Formula & Symmetry & System & Functional & Remark & Result & lab value \\
\hline
Cd$_{2}$NF & No. 166 & - & PW91 & - & computed band gap E$_{g}$ 0.0 eV & Cd2NF (alloy, Fm-3m): optical gap 2.48 eV (298 K, UV-vis diffuse reflectance) \\
(110) LiInO surface & No. 123 & thickness t = 8.6 Å & PBEsol & doubtful: it includes the strain energy of another functional's geometry & surface energy per unit area 0.6 J m-2 & - \\
cinnabar (mercury sulfide) & No. 154 & (10$\bar{1}$0) surface, thickness t = 4.8 Å & HSE06 & doubtful: a label or description may not fit the structure that was computed & electron affinity 4.3 eV & - \\
(111) NiAl$_{3}$ surface & No. 221 & thickness t = 8.9 Å & PBEsol & doubtful & density of states within about 0.2 eV of the Fermi energy 0.456 states/eV per atom & - \\
orthorhombic platinum silicide & No. 62 & - & PBE & - & ΔE$_{f}$ -0.6 eV/atom & formation enthalpy -120 kJ/mol (298.15 K) \\
Mg3ZnO4 & P4/mmm & (110) surface, 4.2 Å film & SevenNet-l3i5 (machine-learned potential) & - & surface energy per unit area 0.8 J m-2 & - \\
ZnLiPTe$_{2}$Se$_{2}$ & No. 5 & - & rev-vdW-DF2 & - & volume per atom 28 A^3/atom & - \\
germanium diiodide & No. 166 & sheet, 2L & PBE0@PBE & - & computed band gap E$_{g}$ 3.4 eV & bulk GeI2 (P-3m1): band gap 2.59 eV (optical measurement) \\
nickel & No. 225 & Fe$_{\mathrm{Ni}}$, 1 out of 27 & PBE & - & substitution energy -0.4 eV & - \\
ThTi2O6 & C2/m & (010) surface, 3.8 Å film & r2SCAN & - & average distance from each atom to its closest neighbor 1.858 Å; geometric slab thickness excluding atomic radii 2.899 Å; shortest interatomic contact 1.787 Å & - \\
Tl3AsSe2S & Cm & neutral Se vacancy, 28-atom cell, from the pure elements & r2SCAN & doubtful: it includes the strain energy of another functional's geometry & formation energy 1.7 eV & - \\
InAlBAs3 & P3m1, No. 156 & - & rev-vdW-DF2 & - & density of states within about 0.4 eV of the Fermi energy 0.075 states/eV per atom & - \\
Ge$_{2}$SiP$_{3}$ & No. 8 & - & PBE+D3(BJ) & - & length of lattice vector a 14.60 Å; cell length b 3.624 Å; unit-cell parameter c 8.978 Å; ρ 3.774 g cm⁻³; average distance from each atom to its closest neighbor 2.325 Å; β (conventional cell) 99.35 ° & - \\
tetragonal perovskite barium titanate & - & O$_{\mathrm{i}}^{0}$, 30-atom simulation cell & PBEsol & - & largest atomic shift in the host crystal 0.734 Å & - \\
(010) Al$_{2}$PtTa surface & No. 26 & thickness t = 11.3 Å & r2SCAN & doubtful: it includes the strain energy of another functional's geometry & surface energy per unit area 2.4 J m-2 & - \\
(110) B2 FeCo surface & No. 221 & thickness t = 10.0 Å & WC & - & density of states within about 0.2 eV of the Fermi energy 0.631 states/eV per atom; degree of spin polarisation around E$_{F}$ -50.76 %; maximum atom-resolved spin moment 2.899 Bohr magnetons & - \\
MoTiGe$_{2}$Si$_{2}$ & No. 22 & - & SevenNet-0 (machine-learned potential) & - & ΔE$_{f}$ -0.4 eV/atom & - \\
(010) NiPtGeSi surface & No. 11 & thickness t = 3.5 Å & PBEsol & - & E$_{vac}$ − E$_{F}$ 4.5 eV & - \\
(11$\bar{2}$0) ordered KCl$_{0.8}$Br$_{0.2}$ surface & No. 166 & thickness t = 9.1 Å & PBE & - & average distance from each atom to its closest neighbor 3.098 Å; geometric slab thickness excluding atomic radii 7.179 Å; shortest interatomic contact 3.071 Å & - \\
Ni$_{4}$Co$_{2}$PtIrSi$_{8}$ & No. 8 & - & rSCAN & - & density of states within about 0.4 eV of the Fermi energy 0.283 states/eV per atom & - \\
Ge5Si & R3 & neutral Si-on-Ge antisite (site 5 of 6), 24-atom cell, Ge-rich & PBE & doubtful & formation energy -0.1 eV & - \\
(001) MnP-type nickel monosilicide surface & No. 62 & thickness t = 11.2 Å & LDA & - & E$_{vac}$ − E$_{F}$ 4.5 eV & NiSi (Pnma): work function 4.84 eV \\
(110) zinc-blende indium antimonide surface & No. 216 & thickness t = 9.2 Å & r2SCAN & - & surface energy per unit area 0.4 J m-2 & - \\
Zn$_{2}$CdO$_{3}$ & No. 44 & Cu$_{\mathrm{Zn}}$, 1 out of 10 & LDA & doubtful: it includes the strain energy of another functional's geometry & substitution energy 2.8 eV & - \\
(100) Zn$_{3}$CdMgSe$_{5}$ surface & No. 44 & thickness t = 8.2 Å & HSEsol & - & computed direct band gap 2.696 eV & - \\
SnSi3 & Pmma & (100) surface, 5.9 Å film, hydrogen-capped & PBEsol & - & distance between the slab's top and bottom atomic planes, not counting H 4.329 Å; d$_{min}$ (non-H atoms only) 2.347 Å & - \\
(111) Ga$_{3}$Li surface & No. 221 & thickness t = 4.6 Å & PBE & - & computed band gap E$_{g}$ 0.0 eV & - \\
ordered Sn$_{0.6}$Si$_{0.4}$ & No. 166 & V$_{\mathrm{Sn}}^{0}$ (site 3 of 3), 30-atom simulation cell & PBEsol & - & density of states within about 0.4 eV of the Fermi energy 0.231 states/eV per atom & - \\
IGZO & No. 160 & Pb$_{\mathrm{Ga}}$, 1 out of 4 & PBE & - & substitution energy 3.6 eV & - \\
W3O8 & Cmmm & - & r2SCAN & - & density of states within about 0.4 eV of the Fermi energy 0.321 states/eV per atom & - \\
chalcopyrite magnesium silicon arsenide & No. 122 & V$_{\mathrm{Mg}}^{0}$, 32-atom supercell, referenced to the pure elements & r2SCAN & - & formation energy 3.6 eV & - \\
LaIrGe & I41md & Pb substituting for Ir, 1 in 10 & r2SCAN & - & substitution energy 1.4 eV & - \\